First-principles data

Compound & Symmetry & Case & Method & Result & experimental value \\
\hline
Li7N2Cl & Cmcm & - & r2SCAN meta-GGA & cell volume per atom 11.0 Å³ per atom & - \\
RhIrBe2 intermetallic & I4/mmm & - & r2SCAN meta-GGA & bulk modulus K 247 GPa & - \\
Pr3Mg3CuAg2 intermetallic & P-62m & - & DFT (PBE) & ρ 5.72 g/cc; DOS at the Fermi level 1.10 per eV per atom & - \\
rubidium potassium platinum carbide RbKPtC2 & P-3m1 & - & HSE06 hybrid DFT & calculated band gap 1.76 eV & - \\
potassium gold oxide KAuO2 & Immm & - & r²SCAN+rVV10 & cell volume per atom 18.1 Å³ per atom & KAuO2 (Pmmm): volume = 15.75 Å³/atom (diffraction) \\
MnFeSiO4 & P2_1 & - & r²SCAN+U & calculated direct band gap 2.97 eV & - \\
RuGa2 intermetallic & Fddd & - & DFT (PBE) & magnetic moment per atom 0.00 μB per atom & - \\
Tl2GeF6 & Fm-3m & gap: HSE06 & the Bethe-Salpeter equation (on r²SCAN's bands) & BSE binding energy of the lowest singlet exciton 0.962 eV; energy of the first bright exciton relative to the lowest singlet exciton 0.000 meV; first bright exciton's total oscillator strength 13.03 per nm³; lowest bright exciton oscillator strength for optimally polarised light 13.0 per nm³; energy of the lowest singlet exciton relative to the lowest triplet 934.6 meV & - \\
NbMnGa intermetallic & P-62m & - & r2SCAN meta-GGA & maximum local magnetic moment 3.42 μ_B; saturation magnetisation μ_0M_s 0.67 T; spin polarization ratio at the Fermi energy (absolute value) 30 %; lowest energy among non-FM spin configurations, referenced to FM 54 meV per magnetic atom & - \\
potassium calcium bismuth iodide KCaBiI6 & R3 & - & HSE06 hybrid DFT & calculated band gap 3.25 eV & - \\
sodium platinum hydride Na2PtH6 & Fm-3m & - & HSE06 hybrid DFT & E_f -0.42 eV atom⁻¹ & - \\
yttrium aluminum arsenide Y6Al2As7 & R-3 & - & r2SCAN meta-GGA & E_f -1.45 eV atom⁻¹ & - \\
LiAuGeO4 & C2/c & - & r2SCAN meta-GGA & magnetic moment per atom 0.00 μB per atom & - \\
lead fluoride PbF3 & R-3m & - & HSE06 hybrid DFT & calculated band gap 5.00 eV & - \\
CuNI & C2/m & - & r2SCAN meta-GGA & cell volume per atom 28.8 Å³ per atom & - \\
CsCo2AsTe & I4mm & double counting: fixed, kelvin: 600 & PBEsol+DMFT at 600 K with a fixed double counting, paramagnetic & energy gap from paramagnetic DMFT 0.0 eV; DMFT mass renormalization 1.8; γ per formula unit (DMFT) 22.5 mJ/(mol K²); maximum persistent local magnetic moment along one axis in the paramagnetic state (DMFT) 0.6 μ_B; largest single-axis instantaneous local moment from dynamical mean-field theory 1.59 μ_B & - \\